Simulation summary

Formula & Space group & System & Method & Remark & Result & expt. \\
\hline
CuGaPCl & R3m & (11-20) surface, 7.7 Å film & DFT (PBE) & - & mean distance to the nearest neighbour 2.242 Å; distance between the film's outermost nuclei 6.527 Å; shortest distance between two atoms 2.191 Å & - \\
NbTiN2 & P-3m1 & - & DFT (PBEsol) & - & density of states within about 0.2 eV of the Fermi level 0.689 states/eV per atom; mean Fermi velocity 3.030 10⁵ m/s & - \\
Zn2Li2AsP & P-4m2 & - & DFT (PBE) & - & elastic Debye temperature 424.8 K & - \\
BiSb5Te9 & Cm & sheet, 1 layer & PBE+D3(BJ) & - & mean electron mass 0.10 electron masses & - \\
YVO4 & I41/amd & (110) surface, 5.0 Å film & PBEsol+U & doubtful: it includes the strain energy of another functional's geometry & surface energy 0.83 J/m² & - \\
InAlO3 & C2/m & (100) surface, 18.9 Å film & DFT (PBEsol) & - & surface energy 0.50 J/m² & - \\
WC-type ZrTe & - & - & DFT (PBE) & - & lattice constant a 3.795 Å; lattice constant c 3.890 Å; density 7.489 g/cm³; mean distance to the nearest neighbour 2.930 Å; shortest distance between two atoms 2.930 Å & a = 3.763, c = 3.862 Å (diffraction) \\
WMoO6 & Pm & sheet, 1 layer & rVV10 & - & cleavage energy 0.45 J/m² & - \\
Cs2S3 & Cmc2_1 & (100) facet, 3.9 Å thick layer & DFT (PBE) & - & ionization potential 4.24 eV & - \\
GeSe2 & Fdd2 & (010) facet, 22.1 Å thick layer & DFT (PBE) & - & electron affinity 4.68 eV & - \\
Cd4S2TeSe & Pm & - & PET-OMAD-S (machine-learned potential) & - & volume 27.8 Å³ per atom & - \\
Heusler SnNi2V & Fm-3m & - & AM05 & - & net moment 0.15 μB per atom & - \\
SnPbSSe & R3m & (11-20) facet, 8.4 Å thick layer & rVV10 & - & ionization potential 4.66 eV & - \\
NiCu3 & Pm-3m & (111) facet, 8.2 Å thick layer & PET-OMat-S (machine-learned potential) & - & surface energy 1.60 J/m² & - \\
alpha-quartz SiO2 & P3_121 & - & DFT (PBEsol) & - & calculated band gap 5.70 eV & band gap = 9.0 eV (quartz, approximate) \\
chalcopyrite-type SnZnP2 & - & (110) facet, 6.0 Å thick layer & PET-OMAD-S (machine-learned potential) & - & surface energy 0.83 J/m² & - \\
CdHg2Te3 & P3m1 & (11-20) surface, 9.2 Å film & DFT (r2SCAN) & - & calculated smallest direct gap 1.164 eV & - \\
Co3Au & Pm-3m & - & DFT (PBEsol) & - & density of states within about 0.2 eV of the Fermi level 1.060 states/eV per atom; mean Fermi velocity 3.450 10⁵ m/s; spin polarisation near the Fermi level -74.49 %; largest spin moment on one atom 1.683 μB & - \\
NiFeGeSi & P2_1 & (100) facet, 13.6 Å thick layer & PBE+rVV10L & doubtful: it includes the strain energy of another functional's geometry & surface energy 1.55 J/m² & - \\
Na3AsSe3 & P2_13 & Si substituting for As, sublattice concentration 1/4 & DFT (PBEsol) & - & substitution energy 0.07 eV & - \\
NbTaK2O6 & C2 & N substituting for O (site 1 of 5), sublattice concentration 1/18 & PBE0@PBE & doubtful: the cells may differ in a second way, such as a distortion that only some of them made, so their differences needn't come from the stated change & calculated widest gap near the Fermi level 2.600 eV; calculated gap between filled and empty levels 2.600 eV & undoped KTa0.5Nb0.5O3 (alloy): band gap = 3.6 eV \\
Ga4Al2P5N & C2 & neutral Al interstitial, 36-atom cell & DFT (r2SCAN) & - & largest shift of a host atom 0.311 Å & - \\
SnTiHf2S8 & Cm & two-dimensional crystal, 1 ML & vdW-DF-cx & - & ionization potential 6.40 eV & - \\
Ti2CN & R-3m & (11-20) facet, 9.0 Å thick layer & DFT (r2SCAN) & - & calculated band gap 0.00 eV & - \\